Formula  Space group  System  Method  Remark  Result  measured
SrAg2Zn  R-3m  (11-20) surface, 6.8 Å film  PET-OMat-S (machine-learned potential)  -  specific surface energy 0.6 J m-2  -
AuCsSSe2 (001) surface  C2/c, #15  14.1 Å slab  PBEsol  -  ionization potential (IP) 4.8 eV  -
CuNb3Ru4  I4/mmm, #139  -  PBEsol  -  electronic density of states near the Fermi level (within about 0.4 eV) 0.478 states/eV per atom  -
Ta4W5Mo  P4/mmm  -  EAM (force field)  without LO-TO splitting  ω_max(Γ) 200 cm^-1  -
YPdZn4  F-43m  Hf substituting for Y, 1 in 4  HSE06  doubtful: the cells may differ in a second way, such as a distortion that only some of them made, so their differences needn't come from the stated change  substitution energy E_sub 1.1 eV  -
AlPd3Sc2 (10-10) surface  P-3m1, #164  3.9 Å slab  r2SCAN  -  electronic density of states near the Fermi level (within about 0.2 eV) 0.698 states/eV per atom  -
Cs2VF4  I4/mmm  (001) surface, 14.6 Å film  vdW-DF-C09  not the ground state  net magnetization 0.4 Bohr magnetons per atom  -
γ-Mg2O4Si  -  substitutional As on the O site (AsO), on 1 of 16 sublattice sites  r2SCAN  -  average distance from the dopant atom to the nearest neighboring atom 2.154 Å; relative change in volume per atom 9.465 %  -
Co2Fe2Mn  P3m1, #156  substitutional Al on the Co site (AlCo) (site 4 of 4), with 6.25% aluminum  r2SCAN  -  electronic density of states near the Fermi level (within about 0.4 eV) 1.135 states/eV per atom; spin polarization ratio near the Fermi energy -38.75 %; net spin magnetisation per cell 87.44 μ_B; largest on-site spin moment 2.764 μ_B  -
Ag2SrTe2 (11-20) surface  P-3m1, #164  13.9 Å slab  PBEsol  -  specific surface energy 0.4 J m-2  -
chalcopyrite-type P2SiZn  -  substitutional Pt on the Si site (PtSi), on 1 of 10 sublattice sites  PET-OMat-S (machine-learned potential)  -  substitution energy E_sub 1.5 eV  -
CoIr2Zn  -  film, in (100) orientation,, approximately 9 Å thick  HSE06  -  electronic density of states near the Fermi level (within about 0.2 eV) 0.423 states/eV per atom; spin polarization ratio near the Fermi energy 22.20 %; largest on-site spin moment 2.243 μ_B  -
MoNbS6V  -  2D sheet  PBEsol  -  vacuum work function 5.9 eV  -
BNi (110) surface  I41/amd, #141  4.1 Å slab  HSEsol  -  electronic density of states near the Fermi level (within about 0.2 eV) 0.216 states/eV per atom  -
MgSn4Te5 (11-20) surface  R-3m, #166  6.6 Å slab  vdW-DF-cx  -  calculated Eg 0.0 eV  -
AgPdSi2Sr  I-4m2, #119  -  r2SCAN  -  mean atomic volume 19 Å3/atom  -
Rb2NbBr2I4  C2/m  -  PBEsol  -  electronic density of states near the Fermi level (within about 0.4 eV) 0.735 states/eV per atom  -
As4Ga8P3Sb  Pm, #6  -  GW (G0W0 from r2SCAN)  -  calculated width of the largest electronic gap close to EF 1.316 eV; calculated electronic gap between occupied and empty levels 1.316 eV  -
CF2LuSc  C2/m, #12  -  RS-DDH  -  calculated Eg 1.9 eV  -
NZnZr2  P63/mmc, #194  -  PBEsol  -  electronic density of states near the Fermi level (within about 0.4 eV) 0.536 states/eV per atom  -
CuInS2  Pnma, #62  -  PBEsol  without LO-TO splitting  ω_max(Γ) 360 cm^-1  CuInS2 (I-42d): highest zone-centre phonon = 328 cm⁻¹ (infrared spectroscopy)
Sc3Y4 (101) surface  I4/mmm, #139  3.4 Å slab  vdW-DF  -  electronic density of states near the Fermi level (within about 0.2 eV) 2.861 states/eV per atom  -
CN3Nb2Zr2 (11-20) surface  R3m, #160  4.8 Å slab  r2SCAN  -  vacuum work function 3.3 eV  -
Bi2O6Sr  P-31m, #162  -  PBEsol  -  onset of the high-absorption region (α ≥ 10/μm) 2.537 eV; R(589 nm) 18.93 %; n at 589 nm 2.527; optical extinction coefficient at a wavelength of 589 nm 0.168; n at 193 nm 2.390; optical extinction coefficient at a wavelength of 193 nm 0.748  -